First-principles data

formula & symmetry & case & method & remark & highest-frequency Γ mode without LO–TO splitting [cm^-1] & experimental value \\
\hline
SnNiNb & F-43m, no. 216 & under 4.5 GPa pressure & HSE12s & without LO-TO splitting & 237 & - \\
ordered Cd0.4Hg0.4Zn0.2Se & Cm, no. 8 & +1.5% biaxial strain in (001), no Poisson relaxation & PET-OMAD-S (machine-learned potential) & without LO-TO splitting & 197 & - \\
LaCl2Br & R-3m, no. 166 & - & rVV10 & without LO-TO splitting & 257 & - \\
RbScO2 & P63/mmc & at 3 GPa & DFT-r2SCAN & without LO-TO splitting & 614 & - \\
SnMgSe3 & R-3, no. 148 & - & PET-OMat-S (machine-learned potential) & without LO-TO splitting & 233 & - \\
TiMo4 & R-3m & - & EAM (force field) & without LO-TO splitting & 296 & - \\
Au3Cr & Pm-3m, no. 221 & - & DFT-PBEsol & without LO-TO splitting & 185 & - \\
B20 AlPt & P2_13, no. 198 & strained +0.75% in shear between [110] and [001] & DFT-r2SCAN & without LO-TO splitting & 342 & - \\
SnCuPdSc & F-43m, no. 216 & - & DFT (LDA) & without LO-TO splitting & 228 & - \\
Mn2SrSb2 & P-3m1, no. 164 & +2% biaxial strain in (0001), no Poisson relaxation & DFT-PBEsol & not the ground state; without LO-TO splitting & 226 & - \\
stannite Cu2ZnGeS4 & I-42m & - & HISS & without LO-TO splitting & 407 & - \\
Rb2Li2ThO4 & C2/m & +2.25% biaxial strain in the (010) plane & r2SCAN+D3(BJ)-ATM & without LO-TO splitting & 561 & - \\
Hg6MgTe7 & R3m, no. 160 & under uniaxial strain of +0.8% in the [0001] direction & DFT-PBEsol & without LO-TO splitting & 251 & - \\
HgCu2SiSeS2Te & Cm, no. 8 & under uniaxial strain of -0.5% in the [100] direction & DFT-PBEsol & without LO-TO splitting & 444 & - \\
tantalum disulfide & P-3m1, no. 164 & keeping the TaSe2 lattice & vdW-DF-cx & without LO-TO splitting & 351 & unstrained TaS2 (2H, P63/mmc): highest zone-centre phonon 400 cm⁻¹ (Raman spectroscopy) \\
cobalt monosilicide & Pnma, no. 62 & (001) biaxial strain, ε = +2.4% & DFT-PBEsol & without LO-TO splitting & 424 & unstrained CoSi (B20 cubic, P213): highest zone-centre phonon 423.4 cm⁻¹ (single crystal, 40 K, inelastic neutron scattering) \\
SnIn2CdO6 & R3, no. 146 & under uniaxial strain of +1.5% in the [1-100] direction & DFT-r2SCAN & without LO-TO splitting & 617 & - \\
Ga4AlP2As3 & R3m & - & PET-OMat-S (machine-learned potential) & without LO-TO splitting & 399 & - \\
Zn4As2IBr & I-4 & -1.6% biaxial strain in the (100) plane & DFT-r2SCAN & without LO-TO splitting & 299 & - \\
ordered Cd0.6Zn0.4S0.2Te0.8 & Cm, no. 8 & (010) biaxial strain, ε = -2.4% & DFT-HSE06 & without LO-TO splitting & 296 & - \\
Sn2Sb2Te5 & P-3m1, no. 164 & - & DFT (LDA) & without LO-TO splitting & 161 & - \\
GaAlSrGe2 & I-4m2, no. 119 & - & DFT-HSE06 & without LO-TO splitting & 284 & - \\
CsSnFBr2 & P21/m & at 6 GPa & DFT-HSE06 & without LO-TO splitting & 455 & - \\
K2CaSn2S4 & C2/m & - & DFT-r2SCAN & without LO-TO splitting & 316 & - \\
pirquitasite (silver zinc tin sulfide) & I-4, no. 82 & - & DFT-r2SCAN & without LO-TO splitting & 340 & - \\
AlGa6AsSb6 & Imm2, no. 44 & under uniaxial strain of -0.5% in the [100] direction & DFT-r2SCAN & without LO-TO splitting & 327 & - \\
Pb3Si2 & R-3m & - & PET-OMat-S (machine-learned potential) & without LO-TO splitting & 405 & - \\
Ir4Bi4TeSe3 & R3 & - & PET-OMAD-S (machine-learned potential) & without LO-TO splitting & 214 & - \\
MgBeCd4Se2Te4 & C2 & +2% uniaxial strain along [010] & DFT-PBEsol & without LO-TO splitting & 421 & - \\
LuSBr & Pmmn & - & rVV10 & without LO-TO splitting & 314 & - \\
Hf2GaSb3 & P-4m2 & at 3 GPa & DFT-HSE06 & without LO-TO splitting & 210 & - \\
NbCoNiSi2 & I-4m2 & - & DFT-r2SCAN & without LO-TO splitting & 551 & - \\